## TiVMoN<sub>3</sub> (space group P3m1)
PBEsol results
volume: 9 Å³ per atom

## B3AlP2As2 (space group Cm)
PBEsol results
volume: 15 Å³ per atom

## VHI (space group P6<sub>3</sub>/mmc), 2 GPa
MACE-MPA-0 (machine-learned potential) results
volume: 22 Å³ per atom

## Zr<sub>4</sub>Co<sub>7</sub>Ge<sub>6</sub> (space group Im-3m), uniaxially strained by -0.5% along [001]
r2SCAN results
volume: 14 Å³ per atom

## Pd<sub>2</sub>CuSn (space group P3m1)
PET-OMat-S (machine-learned potential) results
volume: 17 Å³ per atom

## Hf<sub>2</sub>Ti<sub>2</sub>VN<sub>5</sub> (space group I4/mmm), +2% equibiaxial strain in (001)
PBEsol results
volume: 10 Å³ per atom

## Mo3CrS4Se4 (space group P3m1)
GFN1-xTB (tight binding) results
remark: doubtful: it relaxed to a cell whose proportions differ from the given one's by over 8%
volume: 18 Å³ per atom

## Ga<sub>5</sub>AlN<sub>6</sub> (space group P3m1), uniaxially strained by -0.5% along [11-20]
PBEsol results
volume: 11 Å³ per atom

## tetragonal PbTiO3 (space group P4mm)
SCAN results
volume: 13 Å³ per atom
experiment: volume = 12.67 Å³/atom (158 K, diffraction)

## CuPt-ordered InGaSb2 (space group R3m), +2% uniaxial strain along [11-20]
PBEsol results
volume: 32 Å³ per atom

## marcasite-type FeSe<sub>2</sub>, -1% equibiaxial strain in (010)
PBE results
volume: 16 Å³ per atom
experiment: unstrained FeSe2 (Pnnm): volume = 16.58 Å³/atom (diffraction)

## K<sub>2</sub>PdH<sub>4</sub> (space group I4/mmm)
PBE results
volume: 19 Å³ per atom